DFT results

DFT-r2SCAN gives the (01-18) surface of HfSc8N6 [R-3] a work function Φ of 3.4 eV.

DFT-PBEsol gives the (10-10) surface of Zn4NaSb3 [P6_3/mmc] a work function Φ of 4.0 eV.

r2SCAN+rVV10 gives the (10-12) surface of Fe4TaHf [P-3m1] a work function Φ of 3.9 eV.

DFT-r2SCAN predicts that the (103) surface of Ga2Mg5La [Immm] has a work function Φ of 4.0 eV.

DFT-r2SCAN gives the (211) surface of SrPd2Au4 [I4/mmm] a work function Φ of 4.3 eV.

DFT-r2SCAN predicts that the (10-12) surface of AlCo3Fe2 [P-3m1] has a work function Φ of 4.8 eV.

DFT-r2SCAN predicts that the (010) surface of AlZr3N [Cmcm] has a work function Φ of 3.8 eV.

DFT-r2SCAN predicts that the (111) surface of SnBa4Sb [I4_1/amd] has a work function Φ of 2.0 eV.

r2SCAN+rVV10 gives the (20-3) surface of Ge3SbTe6 [P2_1/m] a work function Φ of 4.6 eV.

DFT-r2SCAN gives the (211) surface of L12 Zn3Ti [Pm-3m] a work function Φ of 4.0 eV.

DFT-r2SCAN gives the (001) surface of AlLa5Te4 [I4/m] a work function Φ of 3.0 eV.

DFT-r2SCAN gives the (101) surface of Ta4C3 [C2/m] a work function Φ of 3.8 eV.

DFT-r2SCAN gives the (10-10) surface of Ta2Hf [P6_3/mmc] a work function Φ of 4.0 eV.

DFT-r2SCAN predicts that the (021) surface of IrLaGe2 [Cmcm] has a work function Φ of 2.9 eV.

r2SCAN+rVV10 predicts that the (201) surface of FeSi-type ZrSb has a work function Φ of 4.0 eV.

DFT-r2SCAN gives the (221) surface of Nb3In [Pm-3n] a work function Φ of 3.9 eV.

r2SCAN+rVV10 gives the (015) surface of Sc3Ni4Si4 [Immm] (no spin) a work function Φ of 4.2 eV.

DFT-r2SCAN gives the (210) surface of CuHf2Si2 [P4/mbm] a work function Φ of 4.3 eV.

DFT-r2SCAN predicts that the (100) surface of NbTa2B2 [P4/mbm] has a work function Φ of 4.1 eV.

DFT-r2SCAN gives the (011) surface of Al2VO5 [Cmcm] a work function Φ of 4.7 eV.

When TiTe2 (1T-CdI2 type, P-3m1) is measured, the work function is 5.5 eV ((001) face, very-low-energy electron diffraction). r2SCAN+rVV10 gives the (0001) surface of 1T-TiTe2 [P-3m1] a work function Φ of 5.0 eV.

DFT-r2SCAN predicts that the (20-1) surface of monoclinic Cr3Se4 has a work function Φ of 4.7 eV.

DFT-r2SCAN predicts that the (151) surface of VTaB3 [Cmcm] has a work function Φ of 4.1 eV.

DFT-r2SCAN predicts that the (201) surface of Rh2MgP [Pnma] has a work function Φ of 4.3 eV.